NbMo3 (#123); DFT (PBEsol); Debye temperature derived from elastic moduli: 444.9 K
MgLu2HfO6 (#148); DFT (PBEsol) (remark: doubtful); harmonic mean of the directional hole effective masses: 4.261 m0
YNbP2 (R-3m), on the lattice of YHfP2; r2SCAN+SOC; electronic density of states near the Fermi level (within about 0.2 eV): 0.399 states/eV per atom; mean magnitude of the group velocity on the Fermi surface: 4.278 10⁵ m/s
Ga5Al3Sb4As4 (Amm2), +1.5% uniaxial strain along [100]; r2SCAN meta-GGA; softest optical mode frequency at q = 0 (negative if unstable): 53.23 cm-1
AgInTe2 (#122), under biaxial strain of -2.4% in the (100) plane; MACE-MPA-0 (machine-learned potential) (remark: without LO-TO splitting); top zone-centre optical mode: 157 cm-1; vs experiment: unstrained AgInTe2 (I-42d): highest zone-centre phonon 168 cm⁻¹ (far-infrared reflectivity)
Ti4RhPd (#123); MACE-MPA-0 (machine-learned potential); incompressibility: 172 GPa
As2SSe2 (#166); r2SCAN+D3(BJ); a-axis length: 3.710 angstrom; cell parameter along the c axis: 27.71 angstrom; density: 5.127 g/cm^3; avg. NN distance r_NN: 2.618 angstrom; shortest Se–X distance (X in the first shell): 2.599 angstrom; longest Se–neighbour distance in the first coordination sphere: 2.599 angstrom
SrMg2Y (Fm-3m); DFT-LDA; softest optical mode frequency at q = 0 (negative if unstable): 120.4 cm-1
Mg2Cl3Br (Pmm2); MGGAC (remark: doubtful); harmonic mean of the directional hole effective masses: 1.927 m0
MnPd2Cu (#225); DFT (PBEsol); formation enthalpy: -0.16 eV/atom
CrMo2Rh6Pt3 (#12); SevenNet-0 (machine-learned potential); incompressibility: 242 GPa
ordered CuGe2Sb2.5As0.5 (#8); DFT (PBEsol); formation enthalpy: 0.09 eV/atom